DFT results

Formula & Space group & System & Method & Remark & Result & observed \\
\hline
ordered In$_{0.6}$Ga$_{0.4}$Bi & R3m & on the lattice of In3Ga2Sb5 & GGA-PBEsol & without LO-TO splitting & ω$_{max}$(Γ) 195 1/cm & - \\
Mg$_2$N$_3$P & Cmc2$_1$ & - & PET-MAD-S 1.6 (machine-learned potential) & - & V/N 11 Å³ per atom & volume = 10.87 Å³/atom (diffraction) \\
RbLiHgF6 & P312 & on the lattice of KLiHgF6 & TPSS & - & DOS near E$_F$ (about ±0.2 eV) 1.060 states/eV per atom & - \\
Te4Sb3AsSe2 & Cm & - & PET-OMat-S+D3(BJ) (machine-learned potential) & - & lowest ω$_{opt}$(Γ) (< 0 if imaginary) 44.08 1/cm & - \\
BaScAgSe3 & Cmcm & on the lattice of BaYAgSe3 & r²SCAN & - & lowest ω$_{opt}$(Γ) (< 0 if imaginary) 24.08 1/cm & - \\
ordered In$_{0.25}$Ga$_{0.25}$Al$_{0.5}$P & Amm2 & - & DD-RSH-CAM & - & calculated E$_g$ 2.2 eV & - \\
Al$_3$In$_3$N$_5$Sb & Cm & - & PET-OMAD-S (machine-learned potential) & - & Debye temperature derived from elastic moduli 383.1 K & - \\
Al2Si2O7 & C2/m & - & r²SCAN & doubtful & harmonic mean of the directional hole effective masses 1.899 m0 & - \\
MoGeSi & P-62m & - & GGA-PBEsol & without LO-TO splitting & ω$_{max}$(Γ) 382 1/cm & - \\
AuNb$_4$ & Fmmm & - & PET-OMAD-S (machine-learned potential) & - & modulus of rigidity (Hill average) 37.98 GPa; E$_{Hill}$ 105.6 GPa; ν$_H$ 0.391; longitudinal sound velocity v$_l$ (polycrystalline) 4.408 km s⁻¹; polycrystalline transverse sound velocity 1.868 km s⁻¹; Debye temperature derived from elastic moduli 242.9 K & - \\
PbS$_2$Se$_2$Sn$_3$ & Cmmm & - & r²SCAN & - & heat of formation -0.5 eV/atom & - \\
ordered Mg$_{0.5}$Zn$_{0.5}$O & P6$_3$mc & at 6 GPa & PBEsol on HSE06 bands with spin–orbit coupling & - & orientation-averaged electron mobility at 300 K 220.2 cm² V⁻¹ s⁻¹; mobility of electrons within the basal plane at T = 300 K 241.5 cm² V⁻¹ s⁻¹; electron mobility μ$_e$ in the c direction at 300 K 177.7 cm² V⁻¹ s⁻¹ & - \\
ordered Sc$_{0.5}$Al$_{0.25}$Ga$_{0.25}$N & C2/m & -1.2% biaxial strain in the (001) plane & PET-OMAD-S (machine-learned potential) & - & V/N 10 Å³ per atom & - \\
Nb2W2RuC5 & P3m1 & - & GGA-PBEsol & - & bulk elastic modulus 343 GPa & - \\
TaWC & Cm & - & GGA-PBEsol & - & heat of formation -0.4 eV/atom & - \\
CuY$_2$Zn & P4/mmm & - & HSE & without LO-TO splitting & ω$_{max}$(Γ) 158 1/cm & - \\
TiW3CN3 & P-6m2 & - & GGA-PBEsol & - & DOS near E$_F$ (about ±0.2 eV) 0.263 states/eV per atom; modulus of rigidity (Hill average) 265.2 GPa; E$_{Hill}$ 646.7 GPa; stiffness matrix element C11 703.5 GPa; stiffness matrix element C12 201.8 GPa; stiffness matrix element C13 191.3 GPa & - \\
Fe$_3$Ge & Pm$\bar{3}$m & - & GGA-PBEsol & - & DOS near E$_F$ (about ±0.4 eV) 0.924 states/eV per atom; spin polarization around the Fermi energy -52.07 %; maximum site-projected spin moment 2.142 μ_B & ordered moment = 2.2 μB (for Fe, magnetization and Mossbauer spectroscopy) \\
LiP$_3$Si$_2$ & Imm2 & - & HISS & - & calculated direct band gap 1.006 eV & - \\
lanthanum indate & Imma & - & SCAN+rVV10 & - & V/N 14 Å³ per atom & LaInO3 (Pnma): volume = 13.97 Å³/atom (295 K, diffraction) \\
AgF$_6$GaSn & P312 & - & DD-r²SCANH & - & calculated E$_g$ 5.9 eV & - \\
CaCuIn$_2$ & Cmcm & at 1 GPa & GGA-PBEsol & without LO-TO splitting & ω$_{max}$(Γ) 194 1/cm & - \\
CrGaMn$_2$ & Fm$\bar{3}$m & +2.4% biaxial strain in the (001) plane, other dimensions held & r²SCAN+SOC & doubtful: the run may have ended in a false, metastable or unconverged electronic or spin state & magnetization M 2.9 μB/atom & - \\
BeCd$_3$SeTe$_3$ & Pmm2 & - & GGA-PBEsol & without LO-TO splitting & ω$_{max}$(Γ) 447 1/cm & - \\
ordered Rb$_{0.5}$K$_{0.5}$Se$_{0.5}$S$_{0.5}$ & P3m1 & - & GGA-PBEsol & without LO-TO splitting & ω$_{max}$(Γ) 351 1/cm & - \\
AlCoCuNi & Pmmm & - & HSE & doubtful & V/N 12 Å³ per atom & - \\
zeta′-Au$_5$Sn & - & at 20 GPa & r²SCAN+rVV10 & - & V/N 16 Å³ per atom & Au5Sn (R32) at ambient pressure: volume = 17.88 Å³/atom (diffraction) \\
Nb2TaMo3 & Cmm2 & - & r²SCAN & - & V/N 17 Å³ per atom & - \\
ordered In$_{0.6}$Al$_{0.2}$Ga$_{0.2}$Sb & Cm & - & r²SCAN+D3(BJ)-ATM & - & effective mass of electrons 0.03 m0 & - \\
ordered AgGa$_{0.5}$Al$_{0.5}$O$_2$ & Pmma & - & GGA-PBEsol & - & bulk elastic modulus 163 GPa & - \\
Br$_6$CdRbSc & P312 & - & r²SCAN & - & heat of formation -1.8 eV/atom & - \\
Ba$_2$BrH$_3$ & P$\bar{3}$m1 & - & PET-OMat-S (machine-learned potential) & without LO-TO splitting & ω$_{max}$(Γ) 869 1/cm & - \\